DFT results

Mo₃SnS₇Te in P3m1, under uniaxial strain of +0.5% in the [11̄00] direction
functional: rVV10
remark: without LO-TO splitting
highest-frequency Γ mode without LO–TO splitting: 414 cm⁻¹

LaInF₆ in Fm3̄m
functional: r2SCAN+D4
remark: without LO-TO splitting
highest-frequency Γ mode without LO–TO splitting: 594 cm⁻¹

Rh₂PtGa in P4/mmm
functional: DFT-HSE06
density of states N(E) averaged over approximately E_F ± 0.2 eV: 0.475 states/eV per atom
mean magnitude of the group velocity on the Fermi surface: 6.135 10⁵ m/s

Rb₂Cd₂OSe₂ in C2/m
functional: r2SCAN+D4
average high-frequency dielectric constant: 4.528
mean long-wavelength refractive index: 2.128

ZrTi₂Co₆Ge₃ in Immm
functional: DFT-PBEsol
density of states N(E) averaged over approximately E_F ± 0.4 eV: 0.544 states/eV per atom
degree of spin polarisation around E_F: -7.71 %
Voigt–Reuss–Hill shear modulus: 80.73 GPa
isotropic Young's modulus in the Voigt–Reuss–Hill (VRH) scheme: 213.5 GPa
highest Gamma-point phonon wavenumber of the calculated cell: 283.6 cm⁻¹
largest local magnetic moment (spin contribution): 1.018 Bohr magnetons

Hg4ZnSe2Te3 in Imm2, +1.5% shear strain between [001] and [010]
functional: rev-vdW-DF2
energy relative to the unstrained structure: 0.392 meV/atom
σ_shear: 0.261 GPa

AgAlS₂ (silver aluminum sulfide) in P4̄m2
functional: CAM-B3LYP
calculated min. direct gap: 5.634 eV
experiment: AgAlS2 (I-42d): band gap = 3.13 eV (single crystal, room-temperature gap)

TiSnPtS₆ in R3, under 2 GPa
functional: r2SCAN+D3(BJ)
average volume per atom: 19.7 Å^3/atom

HgF (mercurous fluoride) in I4/mmm
functional: r2SCAN+rVV10
wavenumber of the lowest-lying optical phonon at the Brillouin zone centre (negative if imaginary): 44.44 cm⁻¹

ordered CdS₀.₅Se₀.₅ in Cm
functional: vdW-DF2
average volume per atom: 30.1 Å^3/atom

Y₂SSe₂ in R3̄m
functional: DFT (LDA)
compression modulus: 36 GPa

KZrF₅ in Immm, -0.5% biaxial strain parallel to (001)
functional: r2SCAN+SOC
average volume per atom: 20.0 Å^3/atom
experiment: unstrained KZrF5 (P-1): volume = 13.64 Å³/atom (293 K, diffraction)

IrNiSi₂ in Pmm2
functional: DFT-PBEsol
density of states N(E) averaged over approximately E_F ± 0.2 eV: 0.284 states/eV per atom
mean magnitude of the group velocity on the Fermi surface: 5.452 10⁵ m/s
Voigt–Reuss–Hill shear modulus: 101.0 GPa
isotropic Young's modulus in the Voigt–Reuss–Hill (VRH) scheme: 262.9 GPa
Drude plasma energy ħω_p averaged over directions: 4.715 eV
direction-averaged ρλ: 14.68 10⁻¹⁶ Ω m²

ordered Ga₁.₅Al₀.₅NP in Cm, under uniaxial strain of -0.75% in the [010] direction
functional: DFT-r2SCAN
remark: without LO-TO splitting
highest-frequency Γ mode without LO–TO splitting: 571 cm⁻¹

MgPt₆Ag in Fm3̄m
functional: DFT-HSE06
ΔH_f: -0.32 eV per atom

GeSbO2I in I4mm
functional: revTPSS
hole eff. mass (directional harmonic avg.): 1.120 mₑ

TiHf2Ga in P4/mmm, on the lattice of TiNb2Ga
functional: DFT-r2SCAN
out-of-plane (c-axis) ρλ product: 11.82 10⁻¹⁶ Ω m²

Ta₂TiN₃ in P6̄2c
functional: DFT-PBEsol
density of states N(E) averaged over approximately E_F ± 0.4 eV: 0.259 states/eV per atom
Voigt–Reuss–Hill shear modulus: 180.9 GPa
isotropic Young's modulus in the Voigt–Reuss–Hill (VRH) scheme: 451.9 GPa
single-crystal elastic constant C11: 526.4 GPa
single-crystal elastic constant C12: 213.6 GPa
single-crystal elastic constant C13: 140.2 GPa

Cd6SSeTe4 in P3m1
functional: DFT-PBEsol
single-crystal elastic constant C33: 73.82 GPa
single-crystal elastic constant C44: 11.84 GPa
polycrystalline Poisson's ratio ν (Hill average): 0.358
polycrystalline P-wave velocity: 3.328 km/s
transverse elastic wave velocity in the polycrystal: 1.564 km/s
Debye temperature derived from elastic moduli: 166.0 K

TaCu₅ in P4/mmm
functional: DFT-HSE06
wavenumber of the lowest-lying optical phonon at the Brillouin zone centre (negative if imaginary): 84.77 cm⁻¹

Ti₂WPd in P4/mmm
functional: DFT-r2SCAN
ΔH_f: -0.36 eV per atom

Hf2N in P-3m1
functional: DFT-HSE06
calculated band-gap energy: 0.00 eV

YAlF₆ in Fm3̄m
functional: PET-OMat-S (machine-learned potential)
Voigt–Reuss–Hill shear modulus: 44.10 GPa
isotropic Young's modulus in the Voigt–Reuss–Hill (VRH) scheme: 114.2 GPa
single-crystal elastic constant C11: 240.3 GPa
single-crystal elastic constant C12: 18.87 GPa
single-crystal elastic constant C44: 21.13 GPa
polycrystalline Poisson's ratio ν (Hill average): 0.295

Sr₄SnS₅ in I4/mmm
functional: PET-OMAD-S (machine-learned potential)
single-crystal elastic constant C44: 21.18 GPa
polycrystalline Poisson's ratio ν (Hill average): 0.257
polycrystalline P-wave velocity: 4.866 km/s
transverse elastic wave velocity in the polycrystal: 2.783 km/s
Debye temperature derived from elastic moduli: 310.4 K

Pb₂CaSbBr₂Cl in P4/mmm
functional: OFR2
ΔH_f: -1.08 eV per atom

NaCaAt₃ in P6₃/mmc
functional: DFT-r2SCAN
unit-cell edge length a: 8.536 Å
lattice parameter c: 7.705 Å
crystallographic density D_x: 4.734 g/cc
⟨d_NN⟩: 3.415 Å
minimum first-shell distance around At: 3.201 Å
largest At–ligand distance in the first coordination shell: 3.201 Å

ZnAsP in C2
functional: DFT (LDA)
average volume per atom: 18.9 Å^3/atom

Ag₂Cu₃Zn in P4/mmm
functional: HISS+SOC
density of states N(E) averaged over approximately E_F ± 0.2 eV: 0.238 states/eV per atom

ScB₃N₄ in Pm
functional: DFT-r2SCAN
ΔH_f: -1.08 eV per atom

WAg₅ in R32
functional: DFT-r2SCAN
wavenumber of the lowest-lying optical phonon at the Brillouin zone centre (negative if imaginary): 55.98 cm⁻¹

rocksalt beryllium telluride
functional: rSCAN
density of states N(E) averaged over approximately E_F ± 0.2 eV: 0.273 states/eV per atom
mean magnitude of the group velocity on the Fermi surface: 6.820 10⁵ m/s
E − E_ZB: 587.5 meV/atom

InAlSe₃ in C2/m, under 1.5 GPa
functional: r2SCAN+D3(BJ)
remark: without LO-TO splitting
highest-frequency Γ mode without LO–TO splitting: 398 cm⁻¹